Calculated properties

Calculations on a sheet of CrTaSe4 with optB88-vdW yield a net magnetization of 0.4 μB per atom.
Calculations on tetragonal Fe₆Ga₂C (P4/mmm) (under biaxial strain of -2.4% in the (100) plane) with PET-OMat-S (machine-learned potential) yield a total energy per atom referenced to zero strain of 13.10 meV per atom and an avg. in-plane stress (+ = tension) of -8.108 GPa.
With DFT-PBE, we obtain for orthorhombic Ga₆NP₅ (C222) (under biaxial strain of +1.2% in the (001) plane) an a-axis length of 5.420 Å, a b of 16.16 Å, a cell length c of 5.297 Å, a theoretical density of 4.204 g/cm^3, an avg. NN distance r_NN of 2.247 Å and a d_min(P–first shell) of 2.351 Å.
Calculations on rhombohedral Lu₄PtAuAg₂ (R3̄m) with DFT (LDA) yield a density of states within about 0.2 eV of the Fermi energy of 0.532 states/eV per atom.
Calculations on a sheet of HfVS4 (-1.6% uniaxial strain in its plane, at right angles to a shortest lattice vector) with DFT-HSE06 yield a net magnetization of 0.2 μB per atom.
Calculations on ZnSnPbCl6 (P312) with DFT-PBEsol (remark: doubtful) yield a direction-averaged optical dielectric constant of 5.018 and a static refractive index n(0) averaged over directions of 2.240.
With DFT-PBEsol, we obtain for B2 YZn (Pm-3m) a T_m of 1316 K, a Poisson's ratio (Voigt–Reuss–Hill average) of 0.277, a speed of sound (longitudinal, polycrystalline) of 4.360 km s⁻¹, an aggregate shear-wave velocity V_S of 2.420 km s⁻¹ and an elastic Debye temperature θ_D of 287.3 K. Measurements on it find a melting point of 1378 K (differential thermal analysis) and a Debye temperature of 306.8 K (single crystal, from elastic constants, single-crystal elastic constants).
With DFT-PBE, we obtain for Mg3Zn5O8 (Pm) a volume per atom of 13 Å³/atom.